MoO$_2$I$_2$ (C2/c, No. 15) | rVV10 | electronic density of states near the Fermi level (within about 0.2 eV): 0.208 states/eV per atom
Ir$_2$MoSi$_2$ (P$\bar{3}$m1, No. 164) | vdW-DF-cx | electronic density of states near the Fermi level (within about 0.2 eV): 0.798 states/eV per atom
ZnNi$_6$W (P4/mmm, No. 123), +2% isotropic strain within the (001) plane | HSE06 | electronic density of states near the Fermi level (within about 0.2 eV): 0.208 states/eV per atom | E$_{strained}$ − E$_{unstrained}$: 8.010 meV per atom | average in-plane stress (σ$_{xx}$ + σ$_{yy}$)/2 (tensile > 0): 5.398 GPa
NiTiZr (P4/nmm, No. 129), same cell size and shape as ZrTiPd | SCAN | electronic density of states near the Fermi level (within about 0.2 eV): 1.101 states/eV per atom
GaCo$_2$Ge$_2$ (P$\bar{3}$m1, No. 164) | HSE12s+SOC | electronic density of states near the Fermi level (within about 0.2 eV): 0.225 states/eV per atom
Cd2Ni3Si (R-3m), on the lattice of Mg2Ni3Si | HSE06 | electronic density of states near the Fermi level (within about 0.2 eV): 0.207 states/eV per atom
Zn$_2$Mo$_2$C (P6$_3$/mmc, No. 194) | BEEF-vdW | electronic density of states near the Fermi level (within about 0.2 eV): 0.803 states/eV per atom
PbFe$_3$Si$_2$ (P$\bar{6}$m2, No. 187) | r²SCAN | electronic density of states near the Fermi level (within about 0.2 eV): 0.455 states/eV per atom | spin polarization near the Fermi level: 11.06 % | largest local spin magnetic moment μ$_{spin}$: 2.488 μ_B
V$_3$C$_2$N (Immm, No. 71), +1.5% (001) biaxial strain, out-of-plane dimension fixed | PBEsol | electronic density of states near the Fermi level (within about 0.2 eV): 0.637 states/eV per atom | E$_{strained}$ − E$_{unstrained}$: 9.391 meV per atom | average in-plane stress (σ$_{xx}$ + σ$_{yy}$)/2 (tensile > 0): 11.21 GPa
IrSnTe4 (C2/m), +3% uniaxial strain along [001] | rev-vdW-DF2 | electronic density of states near the Fermi level (within about 0.2 eV): 0.466 states/eV per atom
Hf4RhCu (P4/mmm), on the lattice of Hf4RhAu | PBEsol | electronic density of states near the Fermi level (within about 0.2 eV): 0.602 states/eV per atom | Drude plasma energy ħω_p averaged over directions: 3.675 eV | ħω_p,ab: 4.075 eV | Drude ħω_p (c-axis component): 2.701 eV | product of resistivity and electron mean free path, averaged over directions: 15.77 10⁻¹⁶ Ω m² | ρλ figure of merit for basal-plane transport: 12.75 10⁻¹⁶ Ω m²
SnTe (Pnma), at 4 GPa | rVV10 | electronic density of states near the Fermi level (within about 0.2 eV): 0.053 states/eV per atom
Cu$_2$Ta$_3$ (I4/mmm, No. 139), pressurized to 4 GPa | HSEsol | electronic density of states near the Fermi level (within about 0.2 eV): 0.440 states/eV per atom
Sc$_2$MgB$_6$ (P6/mmm, No. 191) | r²SCAN | electronic density of states near the Fermi level (within about 0.2 eV): 0.189 states/eV per atom
W$_3$Ti$_3$Si$_4$ (Amm2, No. 38) | AM05 | electronic density of states near the Fermi level (within about 0.2 eV): 0.650 states/eV per atom
NbMoSe2Te2 (P3m1) | HSE06 | electronic density of states near the Fermi level (within about 0.2 eV): 0.109 states/eV per atom | spin polarization near the Fermi level: -61.55 % | largest local spin magnetic moment μ$_{spin}$: 0.604 μ_B
W$_2$ZrHfGe$_2$ (I4mm, No. 107) | r²SCAN | electronic density of states near the Fermi level (within about 0.2 eV): 0.426 states/eV per atom
NiSn (P63/mmc), -1.5% uniaxial strain along [0001] | HSEsol | electronic density of states near the Fermi level (within about 0.2 eV): 0.365 states/eV per atom | Fermi-surface average of v$_F$: 10.07 10⁵ m/s | E$_{strained}$ − E$_{unstrained}$: 2.089 meV per atom | uniaxial stress σ (positive in tension): -2.514 GPa
Ga$_4$AsBi$_3$ (R3m, No. 160) | optPBE-vdW | electronic density of states near the Fermi level (within about 0.2 eV): 0.134 states/eV per atom
GaInLa$_2$ (P4/mmm, No. 123) | r2SCAN+D3(BJ) | electronic density of states near the Fermi level (within about 0.2 eV): 0.501 states/eV per atom | Fermi-surface average of v$_F$: 3.928 10⁵ m/s
Ti3Sn (Pm-3m), -1.6% biaxial strain in the (001) plane | WC | electronic density of states near the Fermi level (within about 0.2 eV): 1.408 states/eV per atom | Fermi-surface average of v$_F$: 2.011 10⁵ m/s | E$_{strained}$ − E$_{unstrained}$: 1.362 meV per atom | average in-plane stress (σ$_{xx}$ + σ$_{yy}$)/2 (tensile > 0): -0.804 GPa
TaPd2 (Immm), -1.5% biaxial strain in the (100) plane | r²SCAN | electronic density of states near the Fermi level (within about 0.2 eV): 0.547 states/eV per atom | Fermi-surface average of v$_F$: 5.168 10⁵ m/s | E$_{strained}$ − E$_{unstrained}$: 6.156 meV per atom | average in-plane stress (σ$_{xx}$ + σ$_{yy}$)/2 (tensile > 0): -4.127 GPa
Zn$_4$AgIrSi$_2$ (P$\bar{6}$m2, No. 187), same cell size and shape as IrRhZn$_4$Si$_2$ | PBEsol | electronic density of states near the Fermi level (within about 0.2 eV): 0.253 states/eV per atom
rhombohedral barium bismuthate, under uniaxial strain of +0.8% in the [0001] direction | rMS-RPBEl | electronic density of states near the Fermi level (within about 0.2 eV): 0.086 states/eV per atom | E$_{strained}$ − E$_{unstrained}$: 0.325 meV per atom | uniaxial stress σ (positive in tension): 0.933 GPa
AgCo$_2$MnN (P4/mmm, No. 123) | LDA | electronic density of states near the Fermi level (within about 0.2 eV): 1.022 states/eV per atom | spin polarization near the Fermi level: -27.24 % | largest local spin magnetic moment μ$_{spin}$: 1.942 μ_B
GaFe$_3$ (Immm, No. 71) | SCAN | electronic density of states near the Fermi level (within about 0.2 eV): 0.490 states/eV per atom | Fermi-surface average of v$_F$: 4.546 10⁵ m/s | spin polarization near the Fermi level: -34.65 % | largest local spin magnetic moment μ$_{spin}$: 2.634 μ_B; vs lab value: GaFe3 (Fm-3m): ordered moment = 2.5 μB (for Fe)
RhFr$_2$F$_5$ (P4/mmm, No. 123), -3% isotropic strain within the (001) plane | LDA | electronic density of states near the Fermi level (within about 0.2 eV): 0.828 states/eV per atom | spin polarization near the Fermi level: -36.57 % | largest local spin magnetic moment μ$_{spin}$: 0.223 μ_B
cupric oxide (CuO) (P4$_2$/mmc, No. 131), under uniaxial strain of +1.2% in the [001] direction | LDA | electronic density of states near the Fermi level (within about 0.2 eV): 0.554 states/eV per atom | Fermi-surface average of v$_F$: 3.037 10⁵ m/s | E$_{strained}$ − E$_{unstrained}$: 1.182 meV per atom | uniaxial stress σ (positive in tension): 2.998 GPa
WYMgSrO$_6$ (Cm, No. 8) | PBEsol | electronic density of states near the Fermi level (within about 0.2 eV): 0.511 states/eV per atom | G$_H$: 63.54 GPa | E$_{Hill}$: 167.4 GPa | ν (Hill average): 0.318 | polycrystalline P-wave velocity: 6.153 km s⁻¹ | shear sound speed (polycrystalline): 3.181 km s⁻¹
Ag$_2$AsS$_3$ (Imm2, No. 44), -4.5% isotropic strain within the (100) plane | optB88-vdW (remark: doubtful: the average over energy may be far from the value at the Fermi level itself, and can even change the other way) | electronic density of states near the Fermi level (within about 0.2 eV): 0.837 states/eV per atom
PdSi$_2$ (I4/mcm, No. 140) | PBEsol | electronic density of states near the Fermi level (within about 0.2 eV): 0.362 states/eV per atom | G$_H$: 34.01 GPa | E$_{Hill}$: 94.94 GPa | elastic modulus C$_{11}$: 273.1 GPa | elastic modulus C$_{12}$: 90.67 GPa | elastic modulus C$_{13}$: 102.0 GPa
W2MoAl (Ama2) | PBEsol | electronic density of states near the Fermi level (within about 0.2 eV): 0.432 states/eV per atom | G$_H$: 143.1 GPa | E$_{Hill}$: 362.2 GPa | ν (Hill average): 0.266 | polycrystalline P-wave velocity: 5.765 km s⁻¹ | shear sound speed (polycrystalline): 3.257 km s⁻¹